{"compound": "GaAl₃N₄", "space_group": "P-43m", "system": "at 5 GPa", "method": "GLLB-SC", "calculated bandgap energy [eV]": 5.72, "experiment": "Al0.75Ga0.25N (alloy, wurtzite, P63mc): band gap 5.25 eV (film, 300 K, deep-UV photoluminescence)"}
{"compound": "K2LaRuO6", "space_group": "Fm-3m", "method": "r2SCAN+rVV10", "calculated bandgap energy [eV]": 0.00}
{"compound": "NaCl-type magnesium selenide", "system": "-3% biaxial strain in the (001) plane, other dimensions held", "method": "HSE06", "calculated bandgap energy [eV]": 2.62, "experiment": "unstrained MgSe (zinc blende, F-43m): band gap 4.05 eV (300 K)"}
{"compound": "InGa₃Te₃S", "space_group": "P3m1", "system": "+1% biaxial strain in the (0001) plane", "method": "rVV10", "calculated bandgap energy [eV]": 0.15}
{"compound": "pyrochlore lutetium titanate", "space_group": "Fd-3m", "system": "-1% uniaxial strain along [001]", "method": "DD-RSH-CAM", "calculated bandgap energy [eV]": 5.45}
{"compound": "KAuS₂", "space_group": "Pmmm", "method": "PBE0", "calculated bandgap energy [eV]": 1.94}
{"compound": "SnB", "space_group": "R3m", "method": "MS-PBEl", "calculated bandgap energy [eV]": 0.00}
{"compound": "Mg₃Sc₂", "space_group": "R-3m", "method": "r2SCAN", "calculated bandgap energy [eV]": 0.00}
{"compound": "TiMoRu₂", "space_group": "Cmcm", "system": "on the lattice of TiTaRu2", "method": "r2SCAN+SOC", "calculated bandgap energy [eV]": 0.00}
{"compound": "HfZrSe₂Te₂", "space_group": "C2/m", "method": "r2SCAN+D3(BJ)", "calculated bandgap energy [eV]": 0.00}
{"compound": "RbGaSbH", "space_group": "P3m1", "method": "r2SCAN+D3(BJ)", "calculated bandgap energy [eV]": 1.12}
{"compound": "Au₄Se₄IBr₃", "space_group": "P1", "method": "r2SCAN", "calculated bandgap energy [eV]": 0.61}